EAM (force field) run on WMo2Pt [P42/mmc, no. 131] finished: VRH shear modulus G = 114.6 GPa, Hill Young's modulus EH = 302.6 GPa, C11 = 473.0 GPa, C12 = 181.1 GPa, C13 = 181.5 GPa, C33 = 500.0 GPa
PET-OMat-S (machine-learned potential) run on CaCu2GaGe [I4mm, no. 107] finished: VRH shear modulus G = 24.41 GPa, Hill Young's modulus EH = 65.83 GPa, C11 = 124.5 GPa, C12 = 24.09 GPa, C13 = 62.27 GPa, C33 = 109.8 GPa
PET-OMat-S (machine-learned potential) run on NbWTiO9 [P3m1] finished: VRH shear modulus G = 64.30 GPa, Hill Young's modulus EH = 168.6 GPa, C11 = 231.8 GPa, C12 = 88.86 GPa, C13 = 126.9 GPa, C33 = 190.9 GPa
PET-MAD-S 1.6 (machine-learned potential) run on RbCdBiF6 [P312] finished: VRH shear modulus G = 7.85 GPa, Hill Young's modulus EH = 21.31 GPa, C11 = 50.04 GPa, C12 = 37.00 GPa, C13 = 17.14 GPa, C33 = 20.90 GPa
MACE-MPA-0 (machine-learned potential) run on Sc3GaO [P63/mmc, no. 194] finished: VRH shear modulus G = 45.26 GPa, Hill Young's modulus EH = 116.5 GPa, C11 = 197.9 GPa, C12 = 48.50 GPa, C13 = 37.44 GPa, C33 = 177.2 GPa
PET-OMat-S (machine-learned potential) run on SrLiAs [P63/mmc] finished: VRH shear modulus G = 31.89 GPa, Hill Young's modulus EH = 75.32 GPa, C11 = 90.61 GPa, C12 = 17.27 GPa, C13 = 21.55 GPa, C33 = 58.06 GPa
SevenNet-l3i5 (machine-learned potential) run on Hg2OS [Cm, no. 8] finished: VRH shear modulus G = 11.06 GPa, Hill Young's modulus EH = 31.46 GPa, Poisson's ratio νH in the Hill approximation = 0.422, longitudinal sound velocity vl (polycrystalline) = 3.143 km/s, S-wave velocity of the polycrystalline material = 1.156 km/s, θD^el = 138.4 K
PET-OMAD-S (machine-learned potential) run on CaO finished: VRH shear modulus G = 76.16 GPa, Hill Young's modulus EH = 185.6 GPa, C11 = 217.8 GPa, C12 = 55.89 GPa, C44 = 73.12 GPa, Poisson's ratio νH in the Hill approximation = 0.218; vs expt.: shear modulus 81.4 GPa (rock salt, 298 K, Hill average of single-crystal constants, ultrasonic pulse), Young's modulus 181 GPa (polycrystal, 273 K), C11 224 GPa (lime, single crystal, 298 K), C12 60 GPa (lime, single crystal, 298 K), C44 80 GPa (Brillouin scattering), Poisson's ratio 0.212 (rock salt, 298 K, Hill average of single-crystal constants, ultrasonic pulse)
PET-OMAD-S (machine-learned potential) run on BaHSI [P63mc, no. 186] finished: VRH shear modulus G = 7.35 GPa, Hill Young's modulus EH = 19.39 GPa, C11 = 29.89 GPa, C12 = 17.29 GPa, C13 = 9.79 GPa, C33 = 28.07 GPa
PET-OMat-S (machine-learned potential) run on CsRbCd2P2 [P-3m1] finished: VRH shear modulus G = 16.89 GPa, Hill Young's modulus EH = 41.80 GPa, C11 = 70.75 GPa, C12 = 23.75 GPa, C13 = 9.22 GPa, C33 = 33.89 GPa
PET-MAD-S 1.6 (machine-learned potential) run on YScAl2N4 [P2/m, no. 10] finished: VRH shear modulus G = 136.6 GPa, Hill Young's modulus EH = 334.7 GPa, Poisson's ratio νH in the Hill approximation = 0.225, longitudinal sound velocity vl (polycrystalline) = 8.973 km/s, S-wave velocity of the polycrystalline material = 5.347 km/s, θD^el = 802.4 K
PET-MAD-S 1.6 (machine-learned potential) run on Ti3MoAl2 [P-3m1, no. 164] finished: VRH shear modulus G = 62.63 GPa, Hill Young's modulus EH = 162.0 GPa, C11 = 226.1 GPa, C12 = 95.88 GPa, C13 = 72.82 GPa, C33 = 242.9 GPa
MACE-MPA-0 (machine-learned potential) run on Zn6HgSe3Te4 [R3m, no. 160] finished: VRH shear modulus G = 19.17 GPa, Hill Young's modulus EH = 50.50 GPa, C11 = 75.47 GPa, C12 = 32.85 GPa, C13 = 27.69 GPa, C33 = 87.62 GPa
PBEsol run on In3AlSb3As [Cm, no. 8] finished: VRH shear modulus G = 23.42 GPa, Hill Young's modulus EH = 60.39 GPa, Poisson's ratio νH in the Hill approximation = 0.289, empirically estimated Vickers hardness = 3.536 GPa, longitudinal sound velocity vl (polycrystalline) = 3.838 km/s, S-wave velocity of the polycrystalline material = 2.089 km/s
EAM (force field) run on PdCo8 [I4/mmm, no. 139] finished: VRH shear modulus G = 56.68 GPa, Hill Young's modulus EH = 153.4 GPa, C11 = 274.1 GPa, C12 = 92.93 GPa, C13 = 155.3 GPa, C33 = 208.3 GPa
HSE06 run on Ba2FeO3 [Immm] (remark: doubtful) finished: VRH shear modulus G = 39.38 GPa, Hill Young's modulus EH = 102.8 GPa, Poisson's ratio νH in the Hill approximation = 0.306, longitudinal sound velocity vl (polycrystalline) = 4.847 km/s, S-wave velocity of the polycrystalline material = 2.563 km/s, θD^el = 328.7 K